First-principles data

According to B3LYP, ScHO2 (space group Cmc21) has a computed largest gap near E_F of 6.524 eV and a computed E_LUMO − E_HOMO of 6.524 eV. According to DFT-PBE, GaY3N4 (space group P3m1) has a computed largest gap near E_F of 0.823 eV and a computed E_LUMO − E_HOMO of 0.823 eV. At the AM05 level, rhombohedral K2Sn2O3 shows a computed largest gap near E_F of 1.283 eV and a computed E_LUMO − E_HOMO of 1.283 eV. Experimentally, undoped BP (F-43m) has a band gap of 2.0 eV (300 K). According to DFT-HSE06, a gallium dopant on a boron site (GaB) in zinc-blende BP (space group F-43m) (substitution level 1/27) has a computed largest gap near E_F of 1.866 eV and a computed E_LUMO − E_HOMO of 1.866 eV. According to HSE06@PBE, SnGeO4 (space group Pc) has a computed largest gap near E_F of 4.361 eV and a computed E_LUMO − E_HOMO of 4.361 eV. According to PBE+D3, Mg3Zn2HgO6 (space group C2) has a computed largest gap near E_F of 0.940 eV and a computed E_LUMO − E_HOMO of 0.940 eV. At the DFT (LDA) level, a silicon dopant on a germanium site (SiGe) (site 2 of 2) in alpha-Ge3N4 (substitution level 1/12) shows a computed largest gap near E_F of 2.426 eV and a computed E_LUMO − E_HOMO of 2.426 eV. According to HSEsol, KLiSnN2 (space group P-4m2) has a computed largest gap near E_F of 1.540 eV and a computed E_LUMO − E_HOMO of 1.540 eV.